Simulation summary

| formula | symmetry | expt. | theory | bulk modulus [GPa] |
|---|---|---|---|---|
| Lu2GeO5 | C2/c | - | r²SCAN | 88 |
| CaRhIr | Imma, orthorhombic | - | r²SCAN | 159 |
| ScHf3N4 | Cmmm | - | r²SCAN | 264 |
| YB<sub>2</sub>C<sub>2</sub> | P4/mbm, tetragonal | bulk modulus 116 GPa (polycrystal) | r²SCAN | 185 |
| K<sub>2</sub>MgTe<sub>2</sub> | Ibam, orthorhombic | - | r²SCAN+rVV10 | 19 |
| CrB-type VB | - | - | r²SCAN | 288 |
| tetragonal TlS | I4/mcm, tetragonal | bulk modulus 29 GPa (TlSe type (TlS I), polycrystal, 298 K, high-pressure X-ray diffraction) | r²SCAN+rVV10 | 34 |
| Be<sub>2</sub>TaBO<sub>6</sub> | Ibam, orthorhombic | - | r²SCAN | 184 |
| AlCl3 | Fddd, no. 70 | - | r²SCAN | 27 |
| Rb2Tl2PdSn2Te9 | Fmmm | - | r²SCAN+rVV10 | 24 |
| MgGeN2 | P-4m2 | - | r²SCAN+rVV10 | 172 |
| LiTa2AsTe2 | P63/mmc | - | r²SCAN | 74 |
| GaSiAsSe | R3m, rhombohedral | - | r²SCAN | 25 |
| Ca<sub>3</sub>Sc<sub>4</sub>O<sub>8</sub> | P4<sub>3</sub>32, cubic | - | r²SCAN | 139 |
| CaCu<sub>9</sub>Zn<sub>4</sub> | I4/mcm, tetragonal | - | r²SCAN | 112 |
| Cs<sub>2</sub>MnO<sub>4</sub> | Pnma, orthorhombic | - | r²SCAN+U | 26 |
| YZrPd<sub>6</sub> | Fm-3m, cubic | - | r²SCAN | 163 |
| Hg<sub>2</sub>Ni<sub>3</sub>TeO<sub>8</sub> | R-3m, rhombohedral | - | r²SCAN+U | 138 |
| Sc<sub>2</sub>Ni<sub>2</sub>GeTe | I-42d, tetragonal | - | r²SCAN | 112 |
| Li<sub>2</sub>Be<sub>2</sub>AsP | P4/nmm, tetragonal | - | r²SCAN | 61 |
| Ca<sub>5</sub>Ir<sub>3</sub>O<sub>12</sub> | P-62m, hexagonal | - | r²SCAN | 135 |
| In<sub>6</sub>Sn<sub>5</sub> | I4/mmm, tetragonal | - | r²SCAN | 47 |
| CoAl(BO<sub>3</sub>)<sub>2</sub> | P2<sub>1</sub>/c, monoclinic | - | r²SCAN | 234 |
| Li<sub>2</sub>MgTa<sub>2</sub>Nb<sub>2</sub>O<sub>8</sub> | P2/m, monoclinic | - | r²SCAN | 177 |
| LiNi<sub>6</sub>RhH<sub>10</sub> | Cmmm, orthorhombic | - | r²SCAN | 137 |
| CsMo<sub>3</sub>O<sub>8</sub> | P-3m1, trigonal | - | r²SCAN+U | 29 |
| cubic perovskite BaNbO<sub>3</sub> | - | - | r²SCAN+rVV10 | 190 |
| wulfenite (PbMoO<sub>4</sub>) | I4<sub>1</sub>/a, tetragonal | bulk modulus 64 GPa (scheelite type, high-pressure unit-cell compression) | r²SCAN+U | 76 |
| ZnSe | - | bulk modulus 62.4 GPa (zincblende) | r²SCAN | 65 |
| B7O6N3 | Cm | - | r²SCAN+rVV10 | 90 |
| Li<sub>3</sub>MgHf<sub>12</sub>N<sub>16</sub> | Amm2, orthorhombic | - | r²SCAN | 249 |
| As<sub>2</sub>TeSe<sub>2</sub> | C2/m, monoclinic | - | r²SCAN+rVV10 | 27 |